Simulation summary

[PBEsol+DMFT] MnFeCo3PtNi2 [P2/m], biaxially strained by +1.2% in the (001) plane: calculated band-gap energy = 0.00 eV
[HSE06] LaAuSe2 [Pnnm]: calculated band-gap energy = 2.31 eV
[LDA] LuPt2Ni [P4/mmm] (remark: doubtful: it includes the strain energy of another functional's geometry): E_form = -0.86 eV per atom
[PBEsol] Sc6Ru3Pd2 [Immm]: E_form = -0.62 eV per atom
[r2SCAN] InAu2Sb3 [Imm2]: density ρ = 8.622 g cm⁻³, mean nearest-neighbour distance = 2.710 Å, lattice constant a = 4.313 Å, b-axis lattice constant = 9.865 Å, c-axis length = 7.913 Å, mean distance between the gold site and the 4 closest atoms = 2.724 Å
[r2SCAN] Sn2TiPbO6 [P4mm]: atomic volume = 13.6 Å3/atom
[LDA] Rb4MoS4 [P-43m]: magnetic moment per atom = 0.22 μB/atom
[r2SCAN] CoAg2Cu2Al5 [Cm]: atomic volume = 14.8 Å3/atom
[PET-OMat-S (machine-learned potential)] Cr2ZrTi2CN4 [Imm2]: atomic volume = 10.0 Å3/atom
[r²SCAN+rVV10] Ge3Bi2Te6 [R3m], external pressure of 6 GPa: atomic volume = 26.9 Å3/atom [expt.: Ge3Bi2Te6 (R3m) at ambient pressure: volume 28.37 Å³/atom (diffraction)]
[HSE06] Mn3FeCo2Ni6 [Pmm2]: magnetic moment per atom = 1.80 μB/atom
[HSE06] SiGeS4 [P2221]: atomic volume = 23.5 Å3/atom
[mBEEF] Ag2MnWO6 [R3]: magnetic moment per atom = 0.30 μB/atom
[r²SCAN+SOC] MgMoF6 [Fm-3m]: magnetic moment per atom = 0.25 μB/atom
[r²SCAN+D3(BJ)] C4H4GaI3N2 [P-1]: largest H–ligand distance in the first coordination shell = 1.083 Å
[PBEsol] Ba2TaSnO6 [P4/mmm]: B_0 = 131 GPa
[TASK] B5PAs3Sb [R3m], biaxially strained by -1% in the (0001) plane: m_h* (harmonic average over directions) = 0.250 mₑ
[optPBE-vdW] bcc Cr, sheared by +2.25% between the [001] and [110] axes: DOS near E_F (about ±0.2 eV) = 0.733 states/eV per atom, average band velocity magnitude at E_F = 5.152 10⁵ m/s, elastic strain energy = 1.668 meV/atom, shearing stress = 2.093 GPa
[WC] BaCoZn3 [Pm-3m]: DOS near E_F (about ±0.2 eV) = 0.504 states/eV per atom
[r2SCAN] InGa6P3As4 [R3m]: lattice constant a = 3.986 Å, c-axis length = 68.44 Å, density ρ = 4.896 g cm⁻³, mean nearest-neighbour distance = 2.410 Å
[MACE-MPA-0 (machine-learned potential)] BaAuAg [C2/m], uniaxial [100] strain of -0.75%: atomic volume = 29.9 Å3/atom
[HSE06] ScTa2Ga4 [I4/mmm], biaxially strained by +1.5% in the (001) plane: calculated band-gap energy = 0.00 eV
[PBEsol] V3Te2Se2 [C2/m], magnetic ordering: ferromagnetic: E_form = -0.58 eV per atom
[rVV10] C2H8IN [C2/m] (remark: doubtful): m_h* (harmonic average over directions) = 1.687 mₑ